[HSE06+BSE] HfO2 (space group Pca21), -3% biaxial strain in the (001) plane, other dimensions held: n at 589 nm including e–h interaction = 2.258 [experiment: unstrained HfO2 (phase not stated): refractive index 1.95 (infrared)]
[HSE06+BSE] Al2GaN2As (space group P21, no. 4): n at 589 nm including e–h interaction = 2.916
[HSE06+BSE] ordered Mg0.75Zn0.25O (space group Pm-3m, no. 221), at 20 GPa: n at 589 nm including e–h interaction = 1.821
[HSE06+BSE] ordered Mg0.5Zn0.5S (space group P3m1, no. 156), at 4 GPa: n at 589 nm including e–h interaction = 2.410
[HSE06+BSE] cubic perovskite CsMgCl3 (space group Pm-3m), at 2 GPa: n at 589 nm including e–h interaction = 1.870
[G0W0+BSE] Sc2ZnSnO6 (space group R3), -1% uniaxial strain along [0001]: n at 589 nm including e–h interaction = 2.117
[HSE06+BSE] ordered Al0.25Ga0.75N (space group P-43m, no. 215): n at 589 nm including e–h interaction = 2.335
[G0W0+BSE] orthorhombic BeSiN2 (space group Pna21), +0.8% biaxial strain in the (001) plane: n at 589 nm including e–h interaction = 2.118
[HSE06+BSE] Lu4PbBaO8 (space group Amm2, no. 38), biaxial ε∥ = +3%, (001) plane: n at 589 nm including e–h interaction = 2.173
[HSE06+BSE] AlBN2 (space group P3m1, no. 156): n at 589 nm including e–h interaction = 2.323
[HSE06+BSE] ZnMg2O3 (space group I4/mmm, no. 139), at 4 GPa: n at 589 nm including e–h interaction = 1.892
[HSE06+BSE] rock-salt magnesium selenide, +3.6% uniaxial strain parallel to [001]: n at 589 nm including e–h interaction = 2.807 [experiment: unstrained MgSe (rock salt, Fm-3m): refractive index 2.44 (at 589 nm)]
[HSE06+BSE] lithium niobate-type zinc metagermanate, [1-100]–[11-20] shear strain: +3.6%: n at 589 nm including e–h interaction = 2.079
[HSE06+BSE] NaMg2AlS4 (space group I-42m), -2.4% biaxial strain in the (100) plane: n at 589 nm including e–h interaction = 2.252
[HSE06+BSE] ilmenite-type magnesium metastannate: n at 589 nm including e–h interaction = 1.992
[HSE06+BSE] CsRbBr2 (space group P4/mmm), on the lattice of CsRbCl2: n at 589 nm including e–h interaction = 1.960
[HSE06+BSE] NaLuO2 (space group P63/mmc), -1% uniaxial strain along [1-100]: n at 589 nm including e–h interaction = 1.990
[HSE06+BSE] Al2GaBN4 (space group I-4, no. 82): n at 589 nm including e–h interaction = 2.284
[HSE06+BSE] CN (space group Pnnm), +2.4% biaxial strain in the (010) plane: n at 589 nm including e–h interaction = 2.287 [experiment: CN (Pbca): refractive index 1.462 (film, at 670 nm, 100 K, two-laser interferometry)]
[HSE06+BSE] stannane (space group C2/c, no. 15), at 2 GPa: n at 589 nm including e–h interaction = 2.090
[HSE06+BSE] cesium strontium chloride (space group P4/mbm, no. 127): n at 589 nm including e–h interaction = 1.771
[G0W0+BSE] calcium titanate-type magnesium aluminate, +1% uniaxial deformation along [001], cell otherwise fixed: n at 589 nm including e–h interaction = 1.770 [experiment: unstrained MgAl2O4 (cubic spinel, Fd-3m): refractive index 1.72 (ceramic)]
[HSE06+BSE] ZrSnO4 (space group I41/amd): n at 589 nm including e–h interaction = 2.184
[HSE06+BSE] ordered Ga0.5Al0.5N (space group C2/m, no. 12): n at 589 nm including e–h interaction = 2.359